| Compound | Symmetry | System | Method | Remark | Result | lab value |
|---|---|---|---|---|---|---|
| HfRu₂Zr | Fm-3m, no. 225 | - | DFT-r2SCAN | - | K0 201 GPa | - |
| Sc7Cl12 | R-3 | - | r2SCAN with the gap of HSE06, with independent particles | - | imaginary part of the film's refractive index at 193 nm 0.44; 193 nm refractive index (RI) of the film 2.19 | - |
| Gd₇Ir₂Se₂ | Imm2, no. 44 | - | DFT-r2SCAN | - | density 9.59 g/cc; energy relative to the most stable decomposition products 27 meV per atom; E_coh per atom 5.42 eV per atom; density of states at the Fermi energy 0.55 per eV per atom | - |
| Gd₂O₁₅W₄ | P2₁/c, no. 14 | - | DFT-r2SCAN | - | formation enthalpy -2.71 eV per atom | - |
| AlFe₆Ga₂ | P-3m1, no. 164 | - | DFT-r2SCAN | - | density 7.45 g/cc; energy relative to the most stable decomposition products 75 meV per atom; E_coh per atom 4.22 eV per atom; density of states at the Fermi energy 0.51 per eV per atom | - |
| MgGeTeO6 | P-31c | - | DFT-HSE06 | - | computed smallest direct gap 4.83 eV | - |
| Ba₂O₆ReY | Fm-3m, no. 225 | - | DFT-r2SCAN | - | atomic volume 14.7 Å3/atom | Ba2O6ReY (P21/c): volume 14.68 Å³/atom (diffraction) |
| stannite-type Cu₂S₄SiZn | - | - | r2SCANh | - | computed band gap 2.41 eV | Cu2S4SiZn (α, orthorhombic): band gap 3.25 eV |
| Cr₂MnSe₄ | C2/m, no. 12 | - | Boltzmann equation in r2SCAN | without scattering by spins | ratio of κL in the most conductive direction to that in the least conductive at room temperature (Boltzmann transport, r²SCAN) 2.35; lattice contribution to the thermal conductivity along the least conducting axis at room temperature, calculated by solving the BTE with the r²SCAN functional 2.51 W m-1 K-1; isotropic average of the lattice thermal conductivity at room temperature at the r2SCAN level 4.21 W m-1 K-1 | - |
| Li₃O₄Ta | P2/c, no. 13 | - | r2SCANh, of the electrons alone, at long wavelengths | - | birefringence 0.044; real part of the refractive index 1.861 | - |
| MgS₃Zn₂ | Cmc2₁, no. 36 | - | DFT-r2SCAN | - | electronic dielectric permittivity εel (r2SCAN meta-GGA) 4.77 | - |
| Li₃O₈Sc₅ | P-4m2, no. 115 | - | DFT-r2SCAN | - | formation enthalpy -3.21 eV per atom | - |
| Tm2RuSn2 | C2/m | - | Meep, on r2SCAN+rVV10 | - | polarization extinction ratio (PER) of the wire grid at 193 nm 20.6 dB; pass-axis transmittance of the wire grid at 193 nm 30 % | - |
| In2TeS4 | I4/m | - | DD-RSH-CAM with spin-orbit coupling | - | computed minimum direct energy gap less the fundamental gap with the dielectric-dependent range-separated hybrid DD-RSH-CAM 0.33 eV | - |
| Ce5Nb2O12 | C2/m | - | PBEsol with Hubbard-I f levels | - | computed Eg in the Hubbard-I limit (zero or 4f-level-limited) 0.00 eV | - |
| B2 FeRh | Pm-3m, no. 221 | double counting: fixed, kelvin: 600 | r2SCAN+DMFT at 600 K with a fixed double counting | - | DMFT-calculated S²/ρ in the PM phase at 600 K 0.1 μW/(cm K²) | - |